Calculated properties

crystal, symmetry, case, method, remark, result, measured
FeCo7, "Fmmm, #69", -, PBEsol+DMFT, -, maximum long-time d-shell magnetic moment in the paramagnetic phase 1.893 μB; maximum instantaneous local moment of a d shell 2.432 μB, -
V2Ir3Zn, "P4/mmm, #123", at a pressure of 3 GPa, r2SCAN, -, electronic DOS in a window of about ±0.2 eV centered on the Fermi energy 0.846 states/eV per atom, -
HfTa2VC3, "R3m, #160", -, PBEsol, -, formation energy per atom -0.64 eV per atom, -
In3Se2S2, "C2/m, #12", -, PBEsol, -, electronic DOS in a window of about ±0.2 eV centered on the Fermi energy 0.175 states/eV per atom, -
InGe3O6H3, R3m, -, PBEsol, -, cell volume per atom 13.8 Å3/atom, -
CaNaAuGeS4, "C2, #5", "biaxial ε∥ = -1.5%, (010) plane", PBEsol, -, cell volume per atom 22.4 Å3/atom, -
GaAlBP3, "Cm, #8", -, HSE06, -, formation energy per atom -0.42 eV per atom, -
ruthenium tetroxide, "C2/c, #15", -, PET-OMat-S+D3(BJ) (machine-learned potential), -, cell volume per atom 15.7 Å3/atom, -
CeMnNiGe2, "I-4m2, #119", -, MACE-MPA-0 (machine-learned potential), -, stiffness matrix element C44 62.69 GPa; Poisson's ratio (Voigt–Reuss–Hill average) 0.247; longitudinal wave speed cL in a polycrystal 4.498 km s⁻¹; aggregate shear-wave velocity VS 2.607 km s⁻¹; Debye temperature from elastic constants 332.0 K, -
Cu4NiAl5, "P4/mmm, #123", -, PET-OMat-S (machine-learned potential), -, bulk modulus 122 GPa, -
Pb3Sn2Se5, "I4/mmm, #139", "biaxial ε∥ = -0.5%, (001) plane", MACE-MPA-0 (machine-learned potential), -, energy relative to the unstrained structure 0.521 meV atom⁻¹; mean in-plane normal stress in the tension-positive convention -0.581 GPa, -
La2CuAu3Sn4, "P-4m2, #115", "biaxial ε∥ = +1.6%, (110) plane", r2SCAN, -, electronic DOS in a window of about ±0.2 eV centered on the Fermi energy 0.382 states/eV per atom; energy relative to the unstrained structure 4.711 meV atom⁻¹; mean in-plane normal stress in the tension-positive convention 1.992 GPa, -
ErAlP2O8, "I-4m2, #119", -, SevenNet-0 (machine-learned potential), without LO-TO splitting, highest Γ-point phonon frequency 1105 1/cm, -
GeP2O6F2, P-3, on the lattice of TiP2O6F2, HSE06+BSE, -, electron–hole binding energy of the lowest direct excitonic state 1.576 eV; first bright exciton energy EX 5.606 eV; refractive index n at 589 nm with electron-hole interaction 1.637, -
CrCo7, P4/mmm, -1.5% biaxial strain in the (001) plane, PBEsol, doubtful, net magnetic moment μ 0.93 Bohr magnetons per atom, -
ordered Ca0.5Sr0.5VO3, "I-42m, #121", at a pressure of 4 GPa, optB88-vdW, -, electronic DOS in a window of about ±0.2 eV centered on the Fermi energy 0.337 states/eV per atom, -
CdHgOTe, "P-4, #81", "biaxial ε∥ = +1.5%, (001) plane", PBEsol, -, energy relative to the unstrained structure 0.857 meV atom⁻¹; mean in-plane normal stress in the tension-positive convention 0.380 GPa, -
CrGeAl2, "I4/mmm, #139", applied [100]–[001] shear of +1.8%, r2SCAN, -, electronic DOS in a window of about ±0.4 eV centered on the Fermi energy 0.387 states/eV per atom; highest spin moment of any atom 2.605 μB, -
Fe5CoNi, "R3m, #160", -, r2SCAN, doubtful, cell volume per atom 11.7 Å3/atom, -
Ti5MoCu4, P4/mmm, on the lattice of Ti5MoRu4, vdW-DF-C09, -, electronic DOS in a window of about ±0.2 eV centered on the Fermi energy 1.105 states/eV per atom; spin polarisation in the vicinity of the Fermi level 4.63 %; highest spin moment of any atom 0.647 μB, -
Pt5NiAu4, "P4/mmm, #123", -, r2SCAN, -, electronic DOS in a window of about ±0.2 eV centered on the Fermi energy 0.655 states/eV per atom; spin polarisation in the vicinity of the Fermi level -19.97 %; highest spin moment of any atom 1.075 μB, -
Pd5ZnSb, "P4/mmm, #123", -, revTPSS, doubtful: it includes the strain energy of another functional's geometry, formation energy per atom -0.39 eV per atom, -
high-temperature tetragonal niobium oxyphosphate, -, -, LDA, doubtful: it includes the strain energy of another functional's geometry, formation energy per atom -2.79 eV per atom, -
Mg6SnAl, P4/mmm, -, LDA, -, electronic DOS in a window of about ±0.2 eV centered on the Fermi energy 0.422 states/eV per atom, -
Zn2OSe, "P4/nmm, #129", -, r2SCAN, -, cell volume per atom 14.8 Å3/atom, -
MnB, Cmcm, +3% biaxial strain in the (001) plane, PBEsol, -, cell parameter a 3.000 Å; unit cell dimension b 7.757 Å; c-axis lattice parameter 2.877 Å; volumetric mass density 6.523 g cm⁻³; mean distance to the closest neighbouring atom 1.974 Å; minimum first-shell coordination distance d_min of B 1.795 Å, "MnB (Cmcm): a = 3.01, b = 7.639, c = 2.942 Å (single crystal, single-crystal X-ray diffraction, on the paper's own axes); unstrained MnB (orthorhombic, Pnma): density 6.45 g/cm³ (298 K)"
FeIr4In3, "P4/mmm, #123", -, PBEsol, -, cell parameter a 4.218 Å; c-axis lattice parameter 7.077 Å; volumetric mass density 15.42 g cm⁻³; mean distance to the closest neighbouring atom 2.725 Å; minimum first-shell coordination distance d_min of Ir 2.696 Å; distance from Ir to its farthest first-shell neighbor 2.983 Å, -
InNiGaF6, "P312, #149", -, AM05, -, highest spin moment of any atom 1.639 μB, -
Mg2AgGaTe3Se, "P1, #1", -, MS1, doubtful: it includes the strain energy of another functional's geometry, configurational energy relative to the ordered Cm structure containing 67% unlike pairs 7.219 meV atom⁻¹, -
FeZnPb2O6, "R3, #146", -, PET-OMat-S (machine-learned potential), -, minimum optical phonon frequency ω_min at the Γ point (imaginary modes negative) 77.17 1/cm, -
CGe13Si2, "P3m1, #156", "biaxial ε∥ = +1%, (0001) plane", r2SCAN, -, ε⊥ (normal to the (0001) plane) -0.287 %, -
Ga5ScN6, "Pmm2, #25", at the lattice parameters of Ga5AlN6, PET-OMat-S (machine-learned potential), -, bulk modulus 201 GPa, -